At the r²SCAN+D4 level, Ag2I3O11V in Pbca shows a calculated energy gap of 1.01 eV.

According to r²SCANh, K4Nb6O17 (tetrapotassium hexaniobate) in Pna2_1 (r²SCAN-relaxed geometry) has a calculated energy gap of 4.13 eV. In experiments on it, the band gap is 3.4 eV (layered structure).

At the HSE06+D3 level, YAB (YAB) in R32 shows a calculated energy gap of 7.44 eV. Measurements on it find an optical gap of 7.29 eV (vacuum-ultraviolet transmission cutoff).

According to PBE0, BaI4O12Pd in P1 has a calculated energy gap of 4.72 eV. When it is measured, the band gap is 1.97 eV (UV-vis diffuse reflectance).

According to vdW-DF3-opt2, akermanite dicalcium magnesium disilicate has a calculated energy gap of 4.51 eV. As measured, it has an optical gap of 7.0 eV (roughly, between 10 K and room temperature, from the excitation spectra of Eu²⁺).

At the HISS level, the barium thorium selenide Ba3ThSe7 in Imm2 (lattice parameters and atomic positions from r2SCAN+rVV10) shows a calculated energy gap of 2.11 eV.

At the HSE06+D3 level, Cs3Sb2Br9 (cesium antimony bromide) in P-3m1 shows a calculated energy gap of 2.36 eV. Experimentally, it has a band gap of 2.36 eV (trigonal).

According to r²SCANh, MnSiO3 (manganese metasilicate) in P2_1/c has a calculated energy gap of 3.77 eV.

At the B3LYP level, cubic CsSnCl3 in Pm-3m shows a calculated energy gap of 2.19 eV. Measurements on CsSnCl3 (Pm-3m) find a band gap of 2.83 eV (cubic perovskite, powder, 300 K, UV-visible diffuse reflectance).

According to optB88-vdW, chalcopyrite zinc germanium phosphide in I-42d has a calculated energy gap of 1.09 eV. In the lab, ZnGeP2 (I-42d) shows a band gap of 2.0 eV (single crystal, absorption edge and electroreflectance).

According to r²SCAN with spin-orbit coupling, orthorhombic I in Cmce (on the r2SCAN+rVV10 structure) has a calculated energy gap of 0.94 eV. Measurements on I (Cmce) find a band gap of 1.3 eV.

At the r2SCAN meta-GGA level, the potassium tin sulfide K2Sn2S5 in C2/c shows a calculated energy gap of 1.86 eV. When it is measured, the band gap is 2.36 eV (monoclinic).

According to B3LYP, LiAlSi2O6 in C2/c has a calculated energy gap of 7.78 eV.

At the vdW-DF-cx level, chalcopyrite ZnGeAs2 in I-42d shows a calculated energy gap of 0.14 eV. In experiments on it, the band gap is 1.15 eV.

According to CAM-B3LYP, BaMnO3 (barium manganite) in P6_3mc (at the r2SCAN+U geometry) has a calculated energy gap of 7.04 eV.

According to PBE0, diyttrium carbide electride in R-3m has a calculated energy gap of 0.53 eV. As measured, Y2C (R-3m) has a band gap of 0 eV (metallic, no gap).

According to r²SCAN0, the barium yttrium indium telluride Ba2YInTe5 in Cmc2_1 (lattice parameters and atomic positions from r2SCAN+rVV10) has a calculated energy gap of 2.24 eV. Experimentally, it has a band gap of 1.36 eV (powder, diffuse reflectance).

According to HISS, B1 dysprosium arsenide (r²SCAN-relaxed geometry) (remark: 4f levels left out) has a calculated energy gap of 0.00 eV.

According to TASK, BIn2O12P3 in P6_3/m (r²SCAN-relaxed geometry) has a calculated energy gap of 6.27 eV.

According to r²SCANh, zinc-blende ZnSe in F-43m has a calculated energy gap of 2.47 eV. When it is measured, the band gap is 2.7 eV (p-type).

At the r²SCANh level, brucite magnesium hydroxide shows a calculated energy gap of 6.16 eV.

At the TASK level, Cs5P5Se12 in P-4 (on the r2SCAN+rVV10 structure) shows a calculated energy gap of 2.20 eV. Experiment gives it an optical gap of 2.17 eV (approximate, absorption edge).

According to r²SCANh, Th3P4-type Nd3Te4 (remark: 4f levels left out) has a calculated energy gap of 0.00 eV.

According to PBE0, CsGeSe4Sm in P2_12_12_1 (remark: 4f levels left out) has a calculated energy gap of 3.33 eV. In the lab, it shows a band gap of 2.2 eV (orthorhombic).

At the an optimally tuned hybrid with r²SCAN's spin-orbit coupling level, alpha-indium(I) chloride (r²SCAN-relaxed geometry) shows a calculated energy gap of 3.35 eV.

At the r²SCAN with spin-orbit coupling level, AsCs3Nb2Se11 in Cc (lattice parameters and atomic positions from r2SCAN+rVV10) shows a calculated energy gap of 1.41 eV.

According to DFT (PBE), perovskite rubidium manganese fluoride has a calculated energy gap of 2.83 eV.

According to BEEF-vdW, HgIn2Se4 in I-4 has a calculated energy gap of 0.65 eV. As measured, it has a band gap of 1.45 eV.

At the revTPSS level, Na2Ta4O11 in R-3c shows a calculated energy gap of 3.63 eV. Experimentally, it has a band gap of 4.1 eV (powder, UV-vis diffuse reflectance).

At the r2SCAN meta-GGA level, Tl2O (thallium(I) oxide) in R-3m shows a calculated energy gap of 0.95 eV.

At the vdW-DF2 level, vacancy-ordered double perovskite cesium hexabromostannate shows a calculated energy gap of 0.70 eV.

According to r2SCAN meta-GGA, chalcopyrite cadmium germanium phosphide has a calculated energy gap of 1.25 eV. As measured, it has a band gap of 1.8 eV (0 K).